Computed values

We ran PBE0-1/3 on CuLiPb2S2F2 [#115] ((001) in-plane biaxial strain of -3.6%, no out-of-plane cell relaxation) and found that its calculated direct gap E_g,dir is 3.607 eV. When SnKAs [#186] (-2% (10-10) biaxial strain) is calculated with HSE06@PBE, the calculated direct gap E_g,dir is 0.689 eV. When SnGeSeTe [#160] (+2% (10-10) biaxial strain) is calculated with LDA, the calculated direct gap E_g,dir is 0.456 eV. We ran HSEsol on Ba2OSe [#129] and found that its calculated direct gap E_g,dir is 3.001 eV. We ran HSE on AlAgO2 [#194] (shear strain of +3.6% between the [11-20] and [1-100] directions) and found that its calculated direct gap E_g,dir is 4.147 eV, its strain energy is 5.052 meV atom⁻¹ and its shear stress component is 3.966 GPa. When Mg2Ba2Sb2O [#139] is calculated with ωB97X, the calculated direct gap E_g,dir is 4.573 eV. We ran GGA-PBEsol on CaO6Br2 [C2/c] and found that its calculated direct gap E_g,dir is 3.758 eV. We ran HSE on HgCuAgGeS4 [#82] (-1% [100] uniaxial strain) and found that its calculated direct gap E_g,dir is 1.154 eV, its strain energy is 0.300 meV atom⁻¹ and its σ_uniaxial (tensile > 0) is -0.409 GPa. We ran HSE06+D3 on C6H6IP [#11] (under an applied pressure of 1 GPa) and found that its calculated direct gap E_g,dir is 3.766 eV. When B2O3-II is calculated with DD-PBE0, the calculated direct gap E_g,dir is 12.70 eV. We ran r2SCAN+D3(BJ) on C12H10P2Te2 [#1] (under an applied pressure of 4 GPa) and found that its calculated direct gap E_g,dir is 0.681 eV. We ran evGW@r2SCAN on AsF3 [#40] and found that its calculated direct gap E_g,dir is 10.57 eV and its median optical transition energy E_med is 15.00 eV. When Bi2AgS3Cl [#11] (+2% (001) biaxial strain) is calculated with GGA-PBEsol, the calculated direct gap E_g,dir is 1.030 eV. When Ba2ZnAsBi [#11] is calculated with GGA-PBEsol, the calculated direct gap E_g,dir is 0.158 eV. When Zn3STe2 [#44] is calculated with GGA-PBEsol, the calculated direct gap E_g,dir is 1.022 eV. We ran HSE on SnSi7C2 [#8] ((001) in-plane biaxial strain of +1.6%, no out-of-plane cell relaxation) (remark: doubtful) and found that its calculated direct gap E_g,dir is 0.834 eV. When Y3AlO6 [R3] (at 9 GPa) is calculated with HSE, the calculated direct gap E_g,dir is 6.224 eV. When AlLu3Te6 [#148] is calculated with WC, the calculated direct gap E_g,dir is 1.058 eV. When GaAl4As5 [#82] is calculated with LDA, the calculated direct gap E_g,dir is 1.671 eV. Measurements on unstrained MoTe2 (P63/mmc) find a smallest direct gap of 1.03 eV (room-temperature photoluminescence). When 2H-MoTe2 [#194] ((11-20) in-plane biaxial strain of +1.5%, no out-of-plane cell relaxation) is calculated with HISS, the calculated direct gap E_g,dir is 1.350 eV. We ran LDA on TeAsI [P21/m] (+2.4% biaxial strain in the (100) plane) and found that its calculated direct gap E_g,dir is 0.845 eV. We ran HSE on SnHfCd2Cu4S8 [#38] (-0.8% [100] uniaxial strain) and found that its calculated direct gap E_g,dir is 1.737 eV, its strain energy is 0.155 meV atom⁻¹ and its σ_uniaxial (tensile > 0) is -0.595 GPa. When AgC4N3 [Ima2] (+1.6% biaxial strain in the (010) plane) is calculated with r2SCAN+D3(BJ), the calculated direct gap E_g,dir is 3.806 eV. We ran evGW0@r2SCAN on AlInAs2 [#156] and found that its calculated direct gap E_g,dir is 1.580 eV. We ran HSE on BiAuS [#1] and found that its calculated direct gap E_g,dir is 0.761 eV. When Be2CdS3 [#9] (in the MgBe2S3 lattice) is calculated with HSE, the calculated direct gap E_g,dir is 4.111 eV and the median optical transition energy E_med is 8.111 eV. We ran vdW-DF2 on Ruddlesden-Popper ZrBa2O4 and found that its calculated direct gap E_g,dir is 3.330 eV. We ran LDA on half-Heusler NiYSb (+1.6% (001) biaxial strain) and found that its calculated direct gap E_g,dir is 1.217 eV. When Cs2PdO2 [Immm] is calculated with HSE, the calculated direct gap E_g,dir is 2.645 eV. When NbKO3 [#221] (under an applied pressure of 8 GPa) is calculated with WC, the calculated direct gap E_g,dir is 2.244 eV. When YbTlF3 [#221] is calculated with DD-PBE0 (remark: 4f levels left out), the calculated direct gap E_g,dir is 7.040 eV and the median optical transition energy E_med is 11.38 eV. We ran LAK on Al2B6N5P3 [#156] (+1% [1-100] uniaxial strain) and found that its calculated direct gap E_g,dir is 1.356 eV.